GGA-PBEsol predicts that ZnIn4P4S in R3m has an E_form of -0.3 eV/atom.
optB86b-vdW predicts that TeOF2 in P1 (remark: doubtful: it relaxed to a cell whose proportions differ from the given one's by over 8%) has an atomic volume of 15 Å3/atom. Experiment gives TeOF2 (P21) a volume of 15.07 Å³/atom (diffraction).
GGA-PBEsol gives MgBeZn2Se4 in R3m (remark: without LO-TO splitting) a highest optical phonon frequency at Γ of 524 cm⁻¹.
HSE06 predicts that AlB2-type scandium diboride (ε_biax = +1.6% in the (0001) plane, all other strains zero) (remark: without LO-TO splitting) has a highest optical phonon frequency at Γ of 782 cm⁻¹.
rSCAN gives TiCuZnIn in Pmmm a DOS within ~0.2 eV of EF of 0.765 states/eV per atom and a ⟨vF⟩ of 3.477 10⁵ m/s.
vdW-DF-cx predicts that PdAl in P213 (+2% biaxial strain in the (001) plane) has an atomic volume of 15 Å3/atom.
HSE06 predicts that pyrite-type zinc peroxide (biaxially strained by +3% in the (001) plane) has a calculated bandgap of 4.3 eV. Measurements on ZnO2 (Pa-3) find a band gap of 4.5 eV (nanostructure, optical measurement).
GGA-PBEsol gives Y2AlN3 in Immm (biaxially strained by +0.8% in the (010) plane) a frequency of the lowest Γ-point optical mode (negative values denote imaginary frequencies) of -273.7 cm⁻¹.
HSE06 predicts that magnesium iodide in I-42d has a calculated lowest direct bandgap of 4.650 eV.
HSE06 gives Na3Ba3AsSb2 in P-62m an atomic volume of 34 Å3/atom.
MS1 gives PdAuCoSn2 in P3m1 a DOS within ~0.2 eV of EF of 0.444 states/eV per atom.
HSE06 gives Hf3TiPd2 in P4mm (-0.8% biaxial strain in the (001) plane) a calculated bandgap of 0.0 eV.
HSE06 gives Nb4Ir in I4/m an atomic volume of 17 Å3/atom.
HSE06 gives ordered Li2SiSe0.5S2.5 in P1 an atomic volume of 20 Å3/atom.
r²SCAN predicts that KTlO2 in R-3m has a static k value of 13.
PET-OMAD-S+D3(BJ) (machine-learned potential) predicts that ordered Ba0.25Sr0.25Ca0.5S in Cmmm has an E_form of -2.3 eV/atom.